Task: estimate the HISS result for the (11-20) surface of PbTe (P63/mmc) (11.2 Å film).
Answer: electron affinity (EA) 4.34 eV
In the lab, PbTe (Fm-3m) shows an electron affinity of 4.6 eV.

Q: What does SOGGA11 give for V(As) (q = 0) in As1 Hf2 P1 (P63/mmc) (32-atom host supercell)?
A: The DOS within ~0.4 eV of EF is 0.351 states/eV per atom.

Task: estimate the HSE12 result for Bi2 Cs2 Pd1 (Cmcm).
Answer: calculated band gap 1.16 eV

Task: estimate the DFT (r2SCAN) result for Hf2S (P-3m1).
Answer: a 3.429 Å, lattice constant c 5.689 Å, ρ_calc 11.15 g cm⁻³, mean nearest-neighbour distance 2.593 Å and Hf–neighbour distance averaged over the 3 closest atoms 2.593 Å
Measurements on Hf2S (P63/mmc) find a density of 11 g/cm³ (x-ray).

Q: What does DFT (r2SCAN) give for the Ga3 Ti2 (110) surface (P4/m) (8.8 Å slab)?
A: The work function φ is 3.73 eV.

Task: estimate the DFT (PBEsol) result for a neutral La-on-Al antisite (next to 8 Al and 1 Fe) in LaFeAl11 (P-1) (26-atom cell, from the pure elements).
Answer: formation energy E_f 1.62 eV

Task: estimate the hybrid DFT (HSE06) result for MgCd3SeTe3 (Pm).
Answer: atomic volume 33.2 Å³ per atom

Q: What does MACE-MPA-0 (machine-learned potential) give for B(i) (q = 0) in Al2 As3 B1 (Imm2) (30-atom cell, chemical potentials of the pure elements)?
A: The formation energy E_f is 1.10 eV.

Q: What does DFT (r2SCAN) give for As(S) (site 1 of 5) in Hf3 S5 Se5 Ta2 (P3m1) (1 of 15 replaced) (remark: doubtful: it includes the strain energy of another functional's geometry)?
A: The ΔE_sub is 1.40 eV.

Task: estimate the PBEsol+DMFT result for H(i) (q = 0) in Co3 Mo1 Rh3 Ta1 (P-6m2) (24-atom host supercell).
Answer: long-time d-shell moment in the paramagnet (maximum over sites) 0.343 μ_B and max. instantaneous d moment 1.786 μ_B

Q: What does DFT (r2SCAN) give for the (001) surface of NiB (Cmcm) (5.9 Å film)?
A: The DOS within ~0.2 eV of EF is 0.315 states/eV per atom.

Q: What does DFT (r2SCAN) give for the Ba1 Bi2 Zn2 (10-11) surface (P-3m1) (7.2 Å slab)?
A: The mean nearest-neighbour distance is 2.850 Å, the height difference between the highest and lowest nuclei in the film is 4.239 Å and the shortest interatomic distance d_min is 2.647 Å.

Q: What does r²SCAN+rVV10 give for Nb(W) in hexagonal ditungsten trinitride (1 of 16 replaced)?
A: The a is 2.898 Å, the lattice constant c is 15.33 Å, the mean dopant–neighbour distance over the 6 closest atoms is 2.162 Å and the volume change per atom is 0.358 %.

Task: estimate the hybrid DFT (HSE06) result for Cd(Au) (9-fold site) in Au4 Sr1 Zn6 (P-6m2) (Cd doping level: 25%).
Answer: DOS within ~0.4 eV of EF 0.317 states/eV per atom

Task: estimate the DFT (PBEsol) result for Hg2 Te5 Zn3 (I-4m2).
Answer: calculated smallest direct gap 0.195 eV

Task: estimate the r²SCAN+SOC result for a neutral Sb vacancy (site 2 of 3) in In4PSb3 (R3m) (32-atom cell, from the pure elements) (remark: doubtful: it includes the strain energy of another functional's geometry).
Answer: formation energy E_f 2.42 eV

Q: What does DFT (r2SCAN) give for Li(Ge) in Ge3 Ti5 (P63/mcm) (Li doping level: 16.7%)?
A: The a is 7.541 Å, the lattice constant c is 5.209 Å, the mean dopant–neighbour distance over the 11 closest atoms is 2.762 Å and the volume change per atom is 0.043 %.

Q: What does DFT (r2SCAN) give for Co2 Ge1 Sn1 (P21/c)?
A: The atomic volume is 14.6 Å³ per atom.

Q: What does HSEsol give for scandium(III) telluride (R-3)?
A: The calculated smallest direct gap is 1.069 eV.

Q: What does DFT-LDA give for Co3 Ni2 Pt1 (C2/m)?
A: The DOS within ~0.2 eV of EF is 1.215 states/eV per atom, the spin polarization P close to the Fermi level is -71.67 % and the maximum local spin moment is 1.719 μ_B.

Task: estimate the MACE-MPA-0 (machine-learned potential) result for Ti(Sc) in L21 ScCu2Al (1 of 8 replaced).
Answer: ΔE_sub 0.35 eV

Q: What does MACE-MPA-0+D3(BJ) (machine-learned potential) give for the O4 Pb1 Zr1 (110) surface (I41md) (9.8 Å slab)?
A: The surface energy is 1.07 J m-2.

Task: estimate the PBEsol+DMFT result for the (100) surface of CaCo2Sn2 (I4/mmm) (8.3 Å film).
Answer: long-time d-shell moment in the paramagnet (maximum over sites) 1.131 μ_B, max. instantaneous d moment 1.646 μ_B and quasiparticle mass enhancement 1/Z 2.755

Task: estimate the DFT (PBEsol) result for Ca1 Sb2 Zn2 (P-3m1).
Answer: formation enthalpy -0.43 eV per atom

Q: What does rev-vdW-DF2 give for a (100) thin film of Co2 Hf2 In1 (ca. 7 Å thick, in the ordered crystal's own setting)?
A: The work function φ is 3.87 eV.

Q: What does DFT (r2SCAN) give for the (100) surface of SnSe (I4/m) (11.4 Å film)?
A: The calculated band gap is 1.48 eV.
When bulk SnSe (Pnma) is measured, the band gap is 0.88 eV (polycrystal, 95% dense, UV-Vis-NIR reflectance).

Q: What does r²SCAN+D3(BJ) give for H(i) (q = 0) in hafnium tetraiodide (P-1) (Hf-rich limit, 30-atom supercell)?
A: The formation energy E_f is 1.85 eV.

Task: estimate the HISS result for W substituting for Nb in LiSc2NbO6 (R3) (1 in 4).
Answer: calculated largest energy gap near the Fermi level 3.653 eV, calculated energy separation between the highest filled and lowest empty states 2.434 eV and total magnetic moment per cell 1 μ_B

Q: What does HSE03 give for a 2D form of Mo2 O11 Ta1 V1 (R3m) (1L) (remark: doubtful)?
A: The electron affinity (EA) is 7.33 eV.

Q: What does SOGGA give for the Cs2 I6 Th1 (10-10) surface (P-3m1) (7.2 Å slab)?
A: The electron affinity (EA) is 2.33 eV.

Q: What does MS-B86bl give for a sheet of MnC2O6 (R-3) (2 layers)?
A: The net magnetic moment μ is 0.33 μB per atom.

Q: What does DFT-LDA give for V(Zr) (q = 0) (next to 2 In and 10 Zr) in In1 Zr7 (Fm-3m) (32-atom host supercell)?
A: The DOS within ~0.4 eV of EF is 1.424 states/eV per atom.